1. YMnSiN (P4/nmm), (1 0 0) surface plane, 7.2 Å film: vdW-DF2 magnetic moment 0.40 μB/atom
2. Cs3IrO4 (I4/mmm): HSE06 (remark: doubtful) calculated largest energy gap near the Fermi level 1.614 eV
3. FeSi2 (Cmce): PBEsol length of lattice vector a 9.783 Å, unit-cell parameter b 7.708 Å, lattice constant c 7.745 Å; vs lab value: a = 9.877, b = 7.8, c = 7.832 Å (300 K, neutron powder diffraction, on the paper's own axes)
4. Nb3Ru (Immm): PET-OMat-S (machine-learned potential) E_f -0.17 eV atom⁻¹
5. Cd4LaGd3Pd8 (Pm-3m): PBEsol (remark: doubtful: the cell and its end members may not have kept one structure) formation energy referenced to the R-3m phases of CdLaPd2 and CdGdPd2 14.01 meV per atom
6. ScAgGa (P-6m2), Pd_Ag center, 25% Pd: SOGGA near-Fermi-level density of states (DOS, window half-width ≈ 0.4 eV) 0.626 states/eV per atom
7. Cu3SnSb (P2_1/m): optB88-vdW (remark: doubtful: it includes the strain energy of another functional's geometry) E_f 0.22 eV atom⁻¹
8. hexagonal VB2: r2SCAN length of lattice vector a 2.985 Å, lattice constant c 3.014 Å; vs lab value: a = 2.998, c = 3.056 Å (C32, V-rich)
9. Ni6In2C (Fm-3m): PBEsol V/N 11.7 Å³ per atom
10. Ti6MoCo5 (Cmmm), (0 1 0) surface plane, 18.8 Å film: r2SCAN near-Fermi-level density of states (DOS, window half-width ≈ 0.2 eV) 0.787 states/eV per atom
11. AuAg (Pmma), (1 0 0) surface plane, 11.9 Å film: HSE06 (remark: doubtful) electron work function 4.76 eV
12. Cd2Zn3Te5 (Cm), Ga_Cd center (site 2 of 2), 1 in 6: r2SCAN+D3(BJ) net μ_spin per cell 0.926 Bohr magnetons, max. atomic spin moment m_s 0.221 Bohr magnetons